{"compound": "InGaO3", "space_group": "Pna21", "method": "DFT (PBE)", "mass per unit volume [g cm⁻³]": 6.955, "mean nearest-neighbour distance [angstrom]": 2.024, "unit-cell edge length a [angstrom]": 5.419, "b [angstrom]": 5.305, "unit-cell edge length c [angstrom]": 7.724, "mean interatomic distance between indium and its 6 nearest neighbouring atoms [angstrom]": 2.234}
{"compound": "cubic perovskite caesium cadmium bromide", "method": "DFT (PBEsol)", "atomic volume [A^3/atom]": 33, "measured": "volume 30.28 Å³/atom (diffraction)"}
{"compound": "TaTiC", "space_group": "Imma, no. 74", "system": "(110) surface, 4.3 Å film", "method": "PET-OMAD-S (machine-learned potential)", "surface energy γ [J/m^2]": 2.3}
{"compound": "tetragonal SiS2", "space_group": "I-42d", "method": "MS2", "remark": "doubtful: it includes the strain energy of another functional's geometry", "E_form [eV/atom]": -0.7, "measured": "SiS2 (Ibam): formation enthalpy -250.6 kJ/mol (298 K)"}